r²SCAN+rVV10 predicts that monoclinic GeAsP (space group P2_1) (remark: without LO-TO splitting) has a highest optical phonon frequency at Γ of 373 cm⁻¹.
r²SCAN gives Sr2YRuO6 (space group P21/c) (remark: without LO-TO splitting) a highest optical phonon frequency at Γ of 758 cm⁻¹.
r²SCAN gives cubic RhV3 (space group Pm-3n) (remark: without LO-TO splitting) a highest optical phonon frequency at Γ of 337 cm⁻¹.
r²SCAN+U predicts that monoclinic CoWP2O8 (space group P2_1/m) (remark: without LO-TO splitting) has a highest optical phonon frequency at Γ of 1259 cm⁻¹.
r²SCAN+rVV10 gives low-temperature germanium disulfide (space group Fdd2) (remark: without LO-TO splitting) a highest optical phonon frequency at Γ of 434 cm⁻¹.
r²SCAN+rVV10 gives rhombohedral BiSbTe2S (space group R3m) (remark: without LO-TO splitting) a highest optical phonon frequency at Γ of 205 cm⁻¹.
r²SCAN gives NiScON (space group P4/mmm) (remark: without LO-TO splitting) a highest optical phonon frequency at Γ of 557 cm⁻¹.
r²SCAN predicts that hexagonal Sr3Te2O9 (space group P6_3/mmc) (remark: has imaginary modes; without LO-TO splitting) has a highest optical phonon frequency at Γ of 800 cm⁻¹.
r²SCAN+rVV10 predicts that Sc3In3HfSe8 (space group R-3m) (remark: without LO-TO splitting) has a highest optical phonon frequency at Γ of 273 cm⁻¹.
r²SCAN+rVV10 gives Th3P4-type Nd3Te4 (remark: without LO-TO splitting) a highest optical phonon frequency at Γ of 134 cm⁻¹.
r²SCAN predicts that cubic Al16Pd7Ti6 (space group Fm-3m) (remark: without LO-TO splitting) has a highest optical phonon frequency at Γ of 397 cm⁻¹.
r²SCAN predicts that monoclinic K2H2Se (space group C2/c) (remark: has imaginary modes; without LO-TO splitting) has a highest optical phonon frequency at Γ of 4239 cm⁻¹.
r²SCAN gives tetragonal potassium niobate (remark: has imaginary modes; without LO-TO splitting) a highest optical phonon frequency at Γ of 618 cm⁻¹. In the lab, KNbO3 (orthorhombic perovskite, Amm2) shows a highest zone-centre phonon of 602 cm⁻¹ (ceramic, 300 K, Raman scattering).
r²SCAN gives orthorhombic K2La(NO3)5·2H2O (space group Fdd2) (remark: without LO-TO splitting) a highest optical phonon frequency at Γ of 3597 cm⁻¹.
r²SCAN gives triclinic CuSrF6 (space group P-1) (remark: without LO-TO splitting) a highest optical phonon frequency at Γ of 619 cm⁻¹.
r²SCAN gives monoclinic AgAlSe2O8 (space group C2/m) (remark: has imaginary modes; without LO-TO splitting) a highest optical phonon frequency at Γ of 971 cm⁻¹.